compound  symmetry  system  measured  functional  atomic volume [Å3/atom]
Mg₅ZnSe₃Te₃  P3m1, trigonal  (112̄0) biaxial strain, ε = -1.5%  -  r2SCAN meta-GGA  29
SiGe₇  Cm, monoclinic  -  -  PET-OMAD-S (machine-learned potential)  22
BaIrAlO₆  P3̄1c, trigonal  -  -  r2SCAN meta-GGA  14
bct elemental tin  I4/mmm, tetragonal  -  volume = 29.51 Å³/atom (diffraction)  WC  26